First-principles data

tetragonal ThPt2Si2 (I4/mmm), -2.4% (100) biaxial strain
functional: LAK
D(E) averaged from about 0.2 eV below to about 0.2 eV above EF: 0.420 states/eV per atom

CoNi2Cu (R3m), -2.4% uniaxial strain along [11-20]
functional: DFT (PBEsol)
D(E) averaged from about 0.2 eV below to about 0.2 eV above EF: 1.077 states/eV per atom
⟨vF⟩: 2.860 10⁵ m/s
spin polarisation near the Fermi level: -66.15 %
maximum atom-resolved spin moment: 1.636 μ_B

orthorhombic Ni5CoSi2Ge (Amm2), lattice fixed to that of Pd5CoSi2Ge
functional: TPSS
D(E) averaged from about 0.2 eV below to about 0.2 eV above EF: 0.665 states/eV per atom

TaWS4, ultrathin sheet, uniaxial strain εyy = +0.75%, y in-plane and ⊥ shortest lattice vector
functional: DFT (PBEsol)
D(E) averaged from about 0.2 eV below to about 0.2 eV above EF: 0.405 states/eV per atom
energy relative to the unstrained structure: 0.602 meV atom⁻¹
uniaxial stress as force per unit width (positive for tension): 0.936 N/m

orthorhombic RuCoPdNi (Pmmm), (001) biaxial strain, ε∥ = +3%, ε⊥ = 0
functional: DFT (PBE)
D(E) averaged from about 0.2 eV below to about 0.2 eV above EF: 1.208 states/eV per atom
spin polarisation near the Fermi level: -29.97 %
maximum atom-resolved spin moment: 1.940 μ_B
mean in-plane stress (negative in compression): 10.80 GPa

rhombohedral GeSi5C2 (R3m)
functional: DFT-LDA
D(E) averaged from about 0.2 eV below to about 0.2 eV above EF: 0.246 states/eV per atom

NiAg (P-6m2)
functional: DFT (PBE)
remark: doubtful
D(E) averaged from about 0.2 eV below to about 0.2 eV above EF: 1.050 states/eV per atom
spin polarisation near the Fermi level: -43.13 %

tetragonal ScTaFe3Pt3 (P-4m2), +2% (001) biaxial strain
functional: DFT (PBE)
D(E) averaged from about 0.2 eV below to about 0.2 eV above EF: 0.649 states/eV per atom
spin polarisation near the Fermi level: -85.91 %
maximum atom-resolved spin moment: 2.232 μ_B
energy relative to the unstrained structure: 8.736 meV atom⁻¹
mean in-plane stress (negative in compression): 4.361 GPa

rhombohedral Zr5C2N3 (R-3m), lattice fixed to that of Nb5C2N3
functional: DFT (PBE)
remark: doubtful
D(E) averaged from about 0.2 eV below to about 0.2 eV above EF: 0.227 states/eV per atom

AuBr (Fm-3m)
functional: PBE+D3(BJ)
D(E) averaged from about 0.2 eV below to about 0.2 eV above EF: 0.399 states/eV per atom
⟨vF⟩: 4.555 10⁵ m/s

SiC (P63/mmc), at 10 GPa
functional: DFT (PBE)
D(E) averaged from about 0.2 eV below to about 0.2 eV above EF: 0.109 states/eV per atom
enthalpy relative to the zinc-blende phase: 663.0 meV atom⁻¹

rhombohedral Ti2CN (R-3m), under uniaxial strain of -1.2% in the [1-100] direction
functional: DFT (PBE)
D(E) averaged from about 0.2 eV below to about 0.2 eV above EF: 0.334 states/eV per atom
⟨vF⟩: 5.925 10⁵ m/s
energy relative to the unstrained structure: 2.108 meV atom⁻¹
tension-positive uniaxial stress: -5.625 GPa

rhombohedral SnHgTiTe4 (R3m)
functional: rVV10
D(E) averaged from about 0.2 eV below to about 0.2 eV above EF: 0.536 states/eV per atom
spin polarisation near the Fermi level: 53.79 %
maximum atom-resolved spin moment: 0.425 μ_B

ScTaGa2As2 (F222)
functional: DFT (PBEsol)
D(E) averaged from about 0.2 eV below to about 0.2 eV above EF: 0.389 states/eV per atom

orthorhombic TiNbAl6 (Cmmm), -1.5% [100] uniaxial strain, lateral dimensions fixed
functional: LDA (VWN)
D(E) averaged from about 0.2 eV below to about 0.2 eV above EF: 0.314 states/eV per atom

TaCoRe (P3m1)
functional: RPBE
D(E) averaged from about 0.2 eV below to about 0.2 eV above EF: 0.951 states/eV per atom
⟨vF⟩: 3.311 10⁵ m/s
spin polarisation near the Fermi level: -51.74 %
maximum atom-resolved spin moment: 1.738 μ_B

orthorhombic Co2ZrSnH6 (Amm2)
functional: DFT (PBEsol)
D(E) averaged from about 0.2 eV below to about 0.2 eV above EF: 0.489 states/eV per atom
spin polarisation near the Fermi level: -7.84 %
maximum atom-resolved spin moment: 0.333 μ_B

rock-salt vanadium carbide (Fm-3m)
functional: SCAN
D(E) averaged from about 0.2 eV below to about 0.2 eV above EF: 0.537 states/eV per atom
⟨vF⟩: 4.906 10⁵ m/s
isotropic shear modulus μ (Hill approximation): 245.5 GPa
Young's modulus E in the Hill approximation: 592.6 GPa
stiffness matrix element C11: 669.6 GPa
stiffness matrix element C12: 170.8 GPa
expt.: shear modulus = 157 GPa (298 K), Young's modulus = 430 GPa (polycrystal, ultrasonic)

orthorhombic Cu3AsP2Cl2 (Fmm2), P = 6 GPa
functional: rSCAN
D(E) averaged from about 0.2 eV below to about 0.2 eV above EF: 0.262 states/eV per atom

Pb2CuIn (P4/mmm)
functional: TPSS
D(E) averaged from about 0.2 eV below to about 0.2 eV above EF: 0.415 states/eV per atom
⟨vF⟩: 9.810 10⁵ m/s

monoclinic Co2SnBi (P21), P = 4 GPa
functional: DFT (PBE)
D(E) averaged from about 0.2 eV below to about 0.2 eV above EF: 1.046 states/eV per atom

fcc indium
functional: DFT-LDA
D(E) averaged from about 0.2 eV below to about 0.2 eV above EF: 0.441 states/eV per atom
⟨vF⟩: 14.82 10⁵ m/s

cubic scandium monosulfide (ScS) (Fm-3m), lattice fixed to that of SmS
functional: DFT (PBE)
D(E) averaged from about 0.2 eV below to about 0.2 eV above EF: 0.829 states/eV per atom
⟨vF⟩: 4.997 10⁵ m/s

NiAg3 (Cmmm)
functional: DFT (PBE)
remark: doubtful
D(E) averaged from about 0.2 eV below to about 0.2 eV above EF: 0.577 states/eV per atom
⟨vF⟩: 4.726 10⁵ m/s

L11 PtAg (R-3m)
functional: WC
D(E) averaged from about 0.2 eV below to about 0.2 eV above EF: 0.416 states/eV per atom
⟨vF⟩: 8.159 10⁵ m/s

tetragonal ScCuMn2S4 (P4/mmm), P = 2 GPa
functional: DFT (PBE)
D(E) averaged from about 0.2 eV below to about 0.2 eV above EF: 0.488 states/eV per atom
spin polarisation near the Fermi level: 31.69 %
maximum atom-resolved spin moment: 1.266 μ_B

AuS (F-43m)
functional: PW91
D(E) averaged from about 0.2 eV below to about 0.2 eV above EF: 0.831 states/eV per atom
⟨vF⟩: 5.164 10⁵ m/s
E − EWZ: -3.62 meV atom⁻¹

tetragonal AuInSi (I4mm)
functional: r2SCAN+rVV10
D(E) averaged from about 0.2 eV below to about 0.2 eV above EF: 0.428 states/eV per atom
⟨vF⟩: 10.21 10⁵ m/s

ZrMoRu2N2 (P4mm), at 2 GPa
functional: DFT (PBE)
D(E) averaged from about 0.2 eV below to about 0.2 eV above EF: 0.772 states/eV per atom

orthorhombic Hf2CGe (Imm2)
functional: DFT-LDA
D(E) averaged from about 0.2 eV below to about 0.2 eV above EF: 0.698 states/eV per atom
⟨vF⟩: 3.363 10⁵ m/s

Ni (Fm-3m)
functional: DFT-LDA
D(E) averaged from about 0.2 eV below to about 0.2 eV above EF: 1.626 states/eV per atom
⟨vF⟩: 2.910 10⁵ m/s
spin polarisation near the Fermi level: -77.99 %
isotropic shear modulus μ (Hill approximation): 112.3 GPa
Young's modulus E in the Hill approximation: 294.1 GPa
stiffness matrix element C11: 345.7 GPa
expt.: shear modulus = 76 GPa (fcc), Young's modulus = 210 GPa (fcc), C11 = 247 GPa (fcc, 300 K)

cubic TiRu (Pm-3m), lattice fixed to that of HfRu
functional: AM05
D(E) averaged from about 0.2 eV below to about 0.2 eV above EF: 0.267 states/eV per atom
⟨vF⟩: 6.170 10⁵ m/s
isotropic shear modulus μ (Hill approximation): 73.54 GPa
Young's modulus E in the Hill approximation: 181.0 GPa
stiffness matrix element C11: 266.3 GPa
stiffness matrix element C12: 35.04 GPa